Calculated properties

When the monoclinic Sc3Y2N5(1 0 0) surface (C2/m) (14.2 Å film) is calculated with PBEsol, the electron affinity is 2.79 eV. We ran r2SCAN on a (10-10) film of Ta2C (about 8 Å thick, with Nb for the outermost Ta) and found that its vacuum work function is 3.28 eV. When monoclinic Ga4In2N3As3 (Cm) is calculated with r2SCAN, the formation energy is -0.10 eV atom⁻¹. We ran BLYP on a neutral Al vacancy in LiAlO2 (P41212) (32-atom cell) and found that its net magnetic moment of the simulation cell (spin only) is 3 μ_B and its largest single-site spin moment (m_max) is 0.611 μ_B. We ran r2SCAN+rVV10 on WMoSTe3 (Cm) and found that its calculated energy band gap is 0.67 eV. We ran PBEsol on a neutral Cu interstitial in ilmenite-type LiNbO3 (R-3) (40-atom cell) (remark: doubtful) and found that its net magnetic moment of the simulation cell (spin only) is 0.001 μ_B and its largest single-site spin moment (m_max) is 0.000 μ_B. When the cubic Fe(1 1 1) surface (Fm-3m) (9.8 Å film) is calculated with LDA (remark: doubtful: it includes the strain energy of another functional's geometry), the E_surf is 3.28 J/m2. In the lab, Fe (δ, Im-3m) shows a mean surface energy of 1.91 J/m² (at melting point, in argon, zero creep). When rutile-type SiO2 is calculated with revPBE (remark: doubtful: it includes the strain energy of another functional's geometry), the formation energy is -2.41 eV atom⁻¹. Experiment gives it a formation enthalpy of -874.4 kJ/mol (stishovite, 298 K). We ran PBE on beta-PbF2 and found that its mean atomic volume is 17.7 Å^3/atom. Experiment gives PbF2 (Fm-3m) a volume of 18.02 Å³/atom (diffraction). When the chalcopyrite GaAgSe2(1 1 0) surface (6.4 Å film) is calculated with PBEsol+D3(BJ), the calculated smallest direct gap is 1.569 eV. Measurements on bulk GaAgSe2 (I-42d) find a band gap of 1.83 eV (direct). When the (100) surface of SrCaH4 (Pmn21) (9.3 Å film) is calculated with PBE0@PBE, the IP is 5.36 eV. We ran PBE on the point defect V_Ge[0] (site 1 of 2) in hexagonal Fe3Cr3Ge2 (P-6m2) (24-atom cell, from the pure elements) and found that its formation enthalpy is 2.88 eV.